Compound & Space group & Case & Functional & Mean atomic volume [Å^3/atom] & lab value \\
\hline
Ga & Im-3m & - & r2SCAN & 18.1 & Ga (Cmcm): volume 18.68 Å³/atom (257 K, diffraction) \\
ordered Hf₀.₂₅Zr₀.₇₅O₂ & P-42m, No. 111 & - & PBEsol & 11.0 & - \\
Fe & I4/mmm, No. 139 & (001)-plane biaxial strain: -1.5% & PBE & 10.7 & unstrained Fe (Im-3m): volume 11.78 Å³/atom (diffraction) \\
KBiZr₂O₆ & P4/mmm, No. 123 & - & MACE-MPA-0 (machine-learned potential) & 14.6 & - \\
Zn₇S₄Se₃ & R3m, No. 160 & R3m site ordering, fraction of unlike pairs = 14% & PET-OMat-S+D3(BJ) (machine-learned potential) & 20.8 & - \\
Sn₄S₅Se₂Te & Cm, No. 8 & (001)-plane biaxial strain: +0.75% & PBEsol & 25.5 & - \\
NbCo & P-6m2, No. 187 & - & LDA & 13.7 & - \\
TiSi & Cmmm & +3% biaxial strain in the (001) plane & LAK & 15.3 & - \\